Simulation summary

According to r2SCAN meta-GGA, CaZnIn (space group #139) has a formation enthalpy of -0.35 eV per atom.
According to PET-MAD-S 1.6 (machine-learned potential), BeHg2Zn2S5 (space group #160) has a formation enthalpy of -0.67 eV per atom.
At the MACE-MPA-0+D3(BJ) (machine-learned potential) level, BaZnPH (space group #156) shows a formation enthalpy of -0.74 eV per atom.
At the rMS-RPBEl level, TaPd3 (space group #59) (remark: doubtful: it includes the strain energy of another functional's geometry) shows a formation enthalpy of -0.51 eV per atom. As measured, TaPd3 (I4/mmm) has a formation enthalpy of -0.3742 eV/atom (direct synthesis calorimetry at 1473 K).
According to r2SCAN meta-GGA, VSi (space group #198) has a formation enthalpy of -0.45 eV per atom.
According to vdW-DF-C09, TiVS2Te2 (space group #187) (remark: doubtful: it includes the strain energy of another functional's geometry) has a formation enthalpy of -0.84 eV per atom.
According to PET-MAD-S 1.6 (machine-learned potential), Cs2CuCl (space group Cmcm) has a formation enthalpy of -0.92 eV per atom.
At the WC level, Ga7P4As3 (space group #160) (remark: doubtful: it includes the strain energy of another functional's geometry) shows a formation enthalpy of -0.35 eV per atom.
According to MS0, Zr3Si5 (space group P-62m) has a formation enthalpy of -0.42 eV per atom.
At the GGA-PBEsol level, Cs2Au6Se3S (space group #8) shows a formation enthalpy of -0.41 eV per atom.
According to r²SCAN+rVV10, BiInS3 (space group P21/m) (remark: doubtful: it includes the strain energy of another functional's geometry) has a formation enthalpy of -0.64 eV per atom.
According to GGA-PBEsol, TiV2RuN2 (space group #44) has a formation enthalpy of -0.88 eV per atom.
At the PET-OMat-S (machine-learned potential) level, AgGa5Te8 (space group #111) shows a formation enthalpy of -0.31 eV per atom.
According to HSE06 hybrid DFT, Rb4PI (space group #166) has a formation enthalpy of -0.68 eV per atom.
According to optB88-vdW, In2BC2 (space group #139) has a formation enthalpy of 0.75 eV per atom.
At the DFT-LDA level, Ru2Pt3Ag (space group P4/mmm) shows a formation enthalpy of 0.05 eV per atom.
According to HSE06 hybrid DFT, MnW2Co3Pt3Ni3 (space group P-1) (remark: doubtful) has a formation enthalpy of -0.19 eV per atom.
According to HSE06 hybrid DFT, TiTaMo4 (space group #65) has a formation enthalpy of -0.17 eV per atom.
At the HSE06 hybrid DFT level, Ti4GaGe (space group #123) (remark: doubtful: it includes the strain energy of another functional's geometry) shows a formation enthalpy of -0.46 eV per atom.
According to r2SCAN meta-GGA, YGeNO2 (space group #74) has a formation enthalpy of -2.04 eV per atom.
According to r2SCAN meta-GGA, In5Al3N4Sb4 (space group R3m) has a formation enthalpy of -0.05 eV per atom.
According to AM05, CaPd3B (space group #99) has a formation enthalpy of -0.54 eV per atom.
At the GGA-PBEsol level, AgIn2 (space group Fm-3m) shows a formation enthalpy of -0.04 eV per atom.
According to r2SCAN meta-GGA, MgLuPdAg (space group F-43m) has a formation enthalpy of -0.54 eV per atom.
At the GGA-PBEsol level, Ba2TiTaO6 (space group #225) shows a formation enthalpy of -3.19 eV per atom.
At the PET-OMat-S (machine-learned potential) level, TiRuNiAl (space group #216) shows a formation enthalpy of -0.68 eV per atom.
At the r2SCAN meta-GGA level, MgPb4S5 (space group #166) shows a formation enthalpy of -0.85 eV per atom.
According to rev-vdW-DF2, HfTeCl2 (space group #160) has a formation enthalpy of -1.09 eV per atom.
According to HSE06 hybrid DFT, V2Cu (space group #11) has a formation enthalpy of 0.06 eV per atom.
At the SevenNet-l3i5 (machine-learned potential) level, Zr3TiC (space group #221) shows a formation enthalpy of -0.27 eV per atom.
According to AM05, KYTe2 (space group #164) has a formation enthalpy of -1.37 eV per atom.
According to DFT-LDA, HfRu2Cd (space group #123) has a formation enthalpy of -0.17 eV per atom.